r²SCAN run on rhombohedral SrMg2Sb2O8 (R-3, #148) finished: theoretical smallest direct gap = 2.680 eV
evGW0@r2SCAN run on SnHgSe2 (I-42d) finished: theoretical smallest direct gap = 1.328 eV
GFN1-xTB (tight binding) run on 21R-silicon carbide, P = 8 GPa finished: theoretical smallest direct gap = 2.948 eV [experiment: SiC (cubic, F-43m) at ambient pressure: smallest direct gap 6.0 eV (300 K)]
GGA-PBEsol run on trigonal Ge2MgSSe2 (P-3m1, #164) finished: theoretical smallest direct gap = 0.371 eV
r²SCAN run on orthorhombic MgCd3Se3Te (Pmm2, #25), constrained to the MgPb3Se3Te lattice (remark: doubtful: a control may not isolate what it is meant to, or may not be quite as described) finished: theoretical smallest direct gap = 0.266 eV
HSEsol run on matlockite-type BaFI (P4/nmm) finished: theoretical smallest direct gap = 4.790 eV
HSE06+D3(BJ) run on monoclinic C4H3BrN2 (P2_1/c, #14), P = 6 GPa finished: theoretical smallest direct gap = 4.122 eV
HSE run on monoclinic Sb2InSe4Cl (C2/m, #12) finished: theoretical smallest direct gap = 1.800 eV
HSEsol run on orthorhombic C8H10 (Pbca, #61), biaxially strained by -4.5% in the (100) plane finished: theoretical smallest direct gap = 6.970 eV
GGA-PBEsol run on orthorhombic barium strontium nickel oxide (Ba3SrNi4O8) (Imm2, #44) finished: theoretical smallest direct gap = 0.342 eV
HSE run on Hg2Zn5S7 (R3m) finished: theoretical smallest direct gap = 1.394 eV, hole mass (harmonic mean over directions) = 0.510 m_e
HSE06+D3 run on rhombohedral TiSn2S3Se3 (R3, #146), +2% axial strain along [11-20] at fixed cross-section finished: theoretical smallest direct gap = 1.294 eV, energy relative to the unstrained cell = 2.902 meV/atom, uniaxial stress, positive in tension = 2.084 GPa
GGA-PBEsol run on orthorhombic Sr3SiO (Pnma, #62) finished: theoretical smallest direct gap = 0.278 eV [experiment: band gap 0.84 eV (powder, diffuse reflectance)]
GGA-PBEsol run on tetragonal cesium indium fluoride (Cs2InF5) (P4/mmm, #123), biaxially strained by +1.5% in the (001) plane finished: theoretical smallest direct gap = 5.099 eV
GW (G0W0 from HSE06) run on InGa2Al4P7 (Imm2) finished: theoretical smallest direct gap = 2.229 eV
HSE run on Ba2PbUO6 (Fm-3m) finished: theoretical smallest direct gap = 2.723 eV, hole mass (harmonic mean over directions) = 1.541 m_e
TM run on cubic Li-V-Pt-Hg compound LiVPtHg (F-43m, #216), constrained to the LiVPtZn lattice finished: theoretical smallest direct gap = 0.625 eV
HSE run on monoclinic ordered Ge0.3Si0.7 (Cm, #8), constrained to the Sn3Si7 lattice finished: theoretical smallest direct gap = 1.574 eV
evGW@r2SCAN run on 4H-germanium carbide (P6_3mc, #186), uniaxial strain ∥ [0001]: -3% finished: theoretical smallest direct gap = 4.092 eV
LDA (VWN) run on ZrTiS4 (C2/m) finished: theoretical smallest direct gap = 0.221 eV
r²SCAN run on Ca3PSb (Pmmn) finished: theoretical smallest direct gap = 1.070 eV
HSE06+D3(BJ) run on triclinic C12H10Cl2CdN2O4 (P-1, #2) finished: theoretical smallest direct gap = 3.893 eV
HSE run on monoclinic InAl7As7P (Cm, #8), P = 4 GPa finished: theoretical smallest direct gap = 2.029 eV
HSE06+D3(BJ) run on triclinic C18H14O2S2 (P-1, #2), P = 4 GPa finished: theoretical smallest direct gap = 1.465 eV
r2SCAN+D3(BJ) run on triclinic C16H16N2S4 (P-1, #2), P = 2 GPa finished: theoretical smallest direct gap = 1.860 eV
r2SCAN+SOC run on orthorhombic lanthanum niobium oxide (La3NbO7) (Pnma, #62), biaxially strained by +2.4% in the (100) plane finished: theoretical smallest direct gap = 3.509 eV
MN15 run on Pb5Se3Te2 (C2/m), at 1.5 GPa finished: theoretical smallest direct gap = 1.861 eV
rVV10 run on monoclinic C2As2O6S2 (C2/c, #15), P = 6 GPa finished: theoretical smallest direct gap = 1.496 eV
HSE run on hexagonal Sr2Ag2PSb (P-6m2, #187), P = 2 GPa finished: theoretical smallest direct gap = 0.409 eV
TASK run on SbGaS2Se (Cmc21) finished: theoretical smallest direct gap = 2.340 eV
HSE run on Ta3NbO10 (P1), -3% uniaxial strain along [100] finished: theoretical smallest direct gap = 4.569 eV
HSE06+D3 run on face-centered cubic argon, P = 4 GPa finished: theoretical smallest direct gap = 10.87 eV, hole mass (harmonic mean over directions) = 1.629 m_e [experiment: Ar (solid, Fm-3m) at ambient pressure: band gap 14.16 eV]